compound & symmetry & case & method & remark & result & experimental value \\
\hline
Ga7P4Sb3 & Cm & +0.75% biaxial strain in the (001) plane & DFT-PBE & - & lattice constant a 13.72 Å; lattice constant b 4.140 Å; lattice constant c 12.20 Å; density 4.705 g/cm³; mean distance to the nearest neighbour 2.451 Å; shortest distance from Sb to its first shell of neighbours 2.616 Å & - \\
α-quartz SiO$_2$ & P3$_2$21, #154 & +2% (0001) biaxial strain, out-of-plane dimension fixed & non-SCC DFTB (tight binding) & - & lowest optical phonon at the zone centre (negative if imaginary) 96.53 cm⁻¹ & - \\
Bi$_2$OS$_2$ & P4/nmm, #129 & - & r²SCAN+D3(BJ) & - & computed smallest direct gap 1.054 eV & band gap = 0.99 eV (tetragonal layered, CeOBiS2 type, powder, diffuse reflectance) \\
LuAlS$_3$ & C2/m, #12 & - & PBE0@PBE & - & computed band gap 3.50 eV & - \\
ordered Cd$_{0.75}$Mg$_{0.25}$S$_{0.5}$Se$_{0.5}$ & Cmm2, #35 & - & DFT-r2SCAN & - & hole mass (harmonic mean over directions) 0.398 m_e; shear modulus (Hill average) 16.72 GPa; Young's modulus (Hill average) 45.58 GPa; Poisson's ratio (Hill average) 0.363; longitudinal speed of sound in a polycrystal 4.109 km/s & - \\
ordered Si$_{0.5}$Ge$_{0.5}$ & P3m1, #156 & - & rVV10 & doubtful & electron effective mass 0.29 m_e & - \\
InGa$_3$Al$_2$As$_6$ & P3m1, #156 & - & revPBE+D3(BJ) & - & computed smallest direct gap 0.350 eV & - \\
W$_2$MoO$_9$ & Cmmm, #65 & ε$_{biax}$ = +1% in the (001) plane & DFT-PBEsol & - & lattice constant a 7.477 Å; lattice constant b 12.91 Å; lattice constant c 3.797 Å; density 5.503 g/cm³; mean distance to the nearest neighbour 1.907 Å; shortest distance from W to its first shell of neighbours 1.899 Å & - \\
ordered Mg$_{0.5}$Cd$_{0.5}$Te & P3m1, #156 & - & DFT (LDA) & - & hole mass (harmonic mean over directions) 0.262 m_e & - \\
Hf$_2$N$_2$Se & P$\bar{3}$m1, #164 & with the lattice vectors of Hf$_2$N$_2$S & DFT-PBEsol & - & elastic constant C13 133.6 GPa; elastic constant C33 332.8 GPa; elastic constant C44 130.9 GPa; Poisson's ratio (Hill average) 0.293; longitudinal speed of sound in a polycrystal 5.604 km/s; transverse speed of sound in a polycrystal 3.030 km/s & - \\
ordered Mg$_{0.5}$Zn$_{0.5}$Te & Cm, #8 & - & DFT-PBEsol & - & volume 30.6 Å³/atom & - \\
ScAl$_2$N$_3$ & P3m1, #156 & ε$_{biax}$ = +2% in the (0001) plane & GW (G0W0@LDA) & - & computed smallest direct gap 4.176 eV & - \\
hexagonal-diamond Ge & - & - & CHGNet 0.3.0 (machine-learned potential) & - & shear modulus (Hill average) 2.87 GPa; Young's modulus (Hill average) 8.47 GPa; elastic constant C11 54.12 GPa; elastic constant C12 51.69 GPa; elastic constant C13 49.40 GPa; elastic constant C33 57.13 GPa & Ge (Fd-3m): shear modulus = 54.5 GPa (isotropic aggregate from single-crystal data), Young's modulus = 138 GPa \\
vacancy-ordered double perovskite Cs$_2$SnCl$_6$ & - & ε$_{biax}$ = -1% in the (001) plane & DFT-PBEsol & - & density 3.621 g/cm³; mean distance to the nearest neighbour 2.711 Å; shortest distance from Sn to its first shell of neighbours 2.448 Å; longest distance from Sn to its first shell of neighbours 2.455 Å; strain normal to the (001) plane 1.030 % & - \\
cubic InN & - & - & DFT-PBE & - & volume 16.0 Å³/atom & InN (P63mc): volume = 15.39 Å³/atom (diffraction) \\
ordered Ta$_{0.5}$Nb$_{0.5}$O$_2$ & Pmmm, #47 & under uniaxial strain of +2.4% in the [010] direction & DFT-r2SCAN & doubtful & energy relative to the unstrained cell 9.713 meV/atom & - \\